Simulation summary

Task: estimate the PET-OMAD-S+D3(BJ) (machine-learned potential) result for a monoclinic gallium(III) selenide(0 1 0) slab (12.0 Å thick film).
Answer: surface formation energy 0.63 J/m2

Q: What does r2SCAN give for Fe₈Hf₂MoW (P3m1, No. 156)?
A: The net spin moment is 1.40 μB/atom.

Q: What does SevenNet-0+D3(BJ) (machine-learned potential) give for an α-cristobalite silica(1 0 0) slab (5.0 Å thick film)?
A: The surface formation energy is 0.82 J/m2.
Experimentally, SiO2 (phase not stated) has a mean surface energy of 0.287 J/m².

Q: What does HSE06@PBE give for a neutral P antisite on the Al site in CuPt-ordered In₀.₅Al₀.₅P (28-atom simulation cell)?
A: The calculated largest gap near EF is 1.136 eV and the calculated electronic gap between occupied and empty levels is 1.136 eV.
When In0.5Al0.5P (alloy, F-43m) is measured, the smallest direct gap is 2.61 eV (film, 6e+17 carriers per cm³, p-type cladding layer in laser structure, photoreflectance).

Q: What does HSE03 give for NiP2SnSe6 (C2)?
A: The net spin moment is 0.20 μB/atom.

Q: What does PBE give for Br incorporated on the Te sublattice (next to 3 Hf) in Hf₂Se₄Te₂Ti (P3m1, No. 156) (doped with 25% bromine) (remark: doubtful)?
A: The D(E) averaged from about 0.4 eV below to about 0.4 eV above EF is 0.297 states/eV per atom.

Q: What does PBEsol give for an ordered TiSi₀.₅Ge₀.₅(11-20) slab (P-6m2, No. 187) (3.5 Å thick film)?
A: The work function is 4.47 eV.

Q: What does PBE give for a neutral Sb vacancy in rock-salt ScSb (Fm-3m) (32-atom cell, Sb-rich)?
A: The energy of formation is 2.86 eV.

Q: What does r2SCAN give for Cr₃Ga (Pm-3n, No. 223)?
A: The D(E) averaged from about 0.4 eV below to about 0.4 eV above EF is 0.635 states/eV per atom.

Q: What does PET-OMAD-S (machine-learned potential) give for Ga₂SSeTe₂Tl₂ (Pm, No. 6)?
A: The highest zone-center phonon frequency of the computed cell is 325.7 cm⁻¹.

Q: What does PBE+D3(BJ) give for a BrIKRb(1 1 0) slab (P4/mmm, No. 123) (14.1 Å thick film)?
A: The electron affinity χ is 1.66 eV.

Task: estimate the PBEsol result for an Al₂Ru(1 0 0) slab (I4/mmm, No. 139) (9.5 Å thick film).
Answer: work function 4.36 eV

Task: estimate the PBEsol result for NiSi₂Ti (Pmn2₁, No. 31).
Answer: D(E) averaged from about 0.2 eV below to about 0.2 eV above EF 0.365 states/eV per atom

Q: What does PBE give for Mg substituting for Bi in NaYBi (I4/mmm) (10% Mg)?
A: The a is 4.473 Å, the unit-cell parameter c is 17.72 Å, the mean dopant–neighbour distance over the 9 closest atoms is 3.304 Å and the ΔV_atom/V_atom is 0.032 %.

Q: What does r2SCAN give for an ordered Ga₀.₈Al₀.₂As(0 1 0) slab (Cm, No. 8) (4.0 Å thick film)?
A: The valence band maximum below the vacuum level is 5.53 eV.

Q: What does PBE+D3(BJ) give for the neutral Se vacancy (site 1 of 5) in In₆SSe₅ (Cm, No. 8) (36-atom simulation cell)?
A: The average outward movement of the atoms coordinating the defect site is -0.315 Å and the largest displacement magnitude among host-lattice atoms is 0.360 Å.

Q: What does PW91 give for the (111) surface of L12 NbZn3 (Pm-3m) (9.1 Å film) (remark: doubtful: it includes the strain energy of another functional's geometry)?
A: The surface formation energy is 1.75 J/m2.

Task: estimate the PBEsol result for CsCl-type MgTl.
Answer: D(E) averaged from about 0.4 eV below to about 0.4 eV above EF 0.386 states/eV per atom

Q: What does mBJ give for Pb substituting for Bi in ScBi2AlO6 (R-3) (1 in 8)?
A: The total magnetic moment per cell is 1 μ_B and the largest on-site spin moment is 0.211 μ_B.

Task: estimate the MACE-MPA-0 (machine-learned potential) result for neutral interstitial H in copper (27-atom supercell, elemental reference states).
Answer: energy of formation 0.24 eV

Q: What does PBE give for a Pd₃Zn(0001) slab (P6₃/mmc, No. 194) (9.0 Å thick film)?
A: The average nearest-neighbor distance ⟨dNN⟩ is 2.717 Å, the film thickness measured between the outermost atomic centers is 6.752 Å and the minimum nearest-neighbour distance is 2.705 Å.

Task: estimate the HSE06@PBE result for a HgK₂O₂(1 0 0) slab (I4/mmm, No. 139) (7.8 Å thick film).
Answer: valence band maximum below the vacuum level 4.10 eV

Q: What does PW91 give for a neutral Si-on-Ge antisite in CoNiGeSi (Pmn21) (32-atom cell, from the pure elements) (remark: doubtful: it includes the strain energy of another functional's geometry)?
A: The energy of formation is -0.61 eV.

Q: What does PBE0@PBE give for an ordered Ga₀.₄Al₀.₆As(1 0 0) slab (Imm2, No. 44) (4.1 Å thick film) (remark: doubtful: the k-points may have missed a band edge, or a crossing of bands)?
A: The electron affinity χ is 3.11 eV.

Task: estimate the r2SCAN result for an ordered Sc₀.₇₅In₀.₂₅N(1 0 0) slab (I4/mmm, No. 139) (6.8 Å thick film).
Answer: electron affinity χ 2.43 eV

Q: What does PBEsol give for Ag incorporated on the Si sublattice in hafnium silicate (F-43m, No. 216) (1/4 substitution)?
A: The substitutional energy is 12.29 eV.

Task: estimate the PW91 result for Ge (Ia-3).
Answer: average volume per atom 22.6 Å3/atom
Experimentally, Ge (Fd-3m) has a volume of 22.63 Å³/atom (diffraction).

Task: estimate the HSE06@PBE result for the (010) surface of Al5PAs3Sb (Cm) (4.1 Å film).
Answer: calculated direct gap Eg,dir 2.619 eV

Q: What does PBEsol give for the (11-20) surface of CdSnSb2 (P3m1) (6.9 Å film)?
A: The D(E) averaged from about 0.2 eV below to about 0.2 eV above EF is 0.670 states/eV per atom.

Task: estimate the r2SCAN result for silicon carbide (Cm, No. 8) (remark: doubtful).
Answer: alloy formation energy referenced to the C2/m phases of silicon and carbon -187.7 meV atom⁻¹

Q: What does PET-MAD-S 1.6+D3(BJ) (machine-learned potential) give for Al₄F₃N₃ (C2, No. 5)?
A: The enthalpy of formation is -2.22 eV atom⁻¹.

Q: What does LDA give for Ge₂PbSe₄Sn (Pm, No. 6) (remark: doubtful)?
A: The CBM effective mass is 0.20 m_e.